Computed values

beta-Si3N4 [P63/m], started as P63 by DFT (r2SCAN) => lowest optical phonon at the zone centre (negative if imaginary) 185.2 cm⁻¹, mean electronic relative permittivity 4.004 [experimental value: electronic permittivity = 4]